Co2NiAl3 [P3m1], (11-20) surface, 6.7 Å film by DFT (r2SCAN) → D(E) averaged from about 0.2 eV below to about 0.2 eV above E_F 0.554 states/eV per atom, DOS spin polarization near E_F -32.35 %, largest on-site spin moment 1.944 μB
CaCo2Si2N [I4/mmm, #139], (100) facet, 3.7 Å film by DFT (r2SCAN) → vacuum work function 3.93 eV
CsTiSeS2 [P-1, #2], (110) facet, 3.4 Å film by DFT (r2SCAN) → IP 3.36 eV
Co2Pt2Ni3 [R3m, #160] by SevenNet-l3i5 (machine-learned potential) → lowest Γ-point phonon frequency excluding acoustic modes (imaginary reported as negative) 42.15 cm-1
SnO2 [Fd-3m], (001) surface, 9.0 Å film by DFT (r2SCAN) → IP 6.52 eV; vs measured: SnO2 (rutile, P42/mnm): ionisation energy = 8.5 eV
Cu3AsS4 [P-43m], Mo substituting for As, 1 in 4 by PET-MAD-S 1.6 (machine-learned potential) → substitutional energy -1.68 eV
La2RuFeSi4 [Amm2, #38] by DFT (PBEsol) → lowest Γ-point phonon frequency excluding acoustic modes (imaginary reported as negative) 106.8 cm-1
CoSb2O6 [P-31m, #162], (10-10) facet, 9.0 Å film by MACE-MPA-0 (machine-learned potential) (remark: not the ground state) → surface energy 1.82 J/m²
FeNi4Al [C2/m, #12], (100) facet, 15.2 Å film by hybrid DFT (HSE06) → D(E) averaged from about 0.2 eV below to about 0.2 eV above E_F 0.278 states/eV per atom, DOS spin polarization near E_F -15.69 %, largest on-site spin moment 3.409 μB
CrMnRu2 [C2/m] by PBEsol+DMFT → highest long-lived on-site d-electron moment in the paramagnetic (PM) phase 3.107 μB, max. d-shell μ_inst 3.391 μB
LaCo2Zn5 [Immm, #71], (010) facet, 10.8 Å film by r2SCAN+rVV10 → D(E) averaged from about 0.2 eV below to about 0.2 eV above E_F 0.540 states/eV per atom
Au2SnBi [Pmmn, #59], (100) facet, 6.6 Å film by HISS+SOC (remark: doubtful: it includes the strain energy of another functional's geometry) → surface energy 0.63 J/m²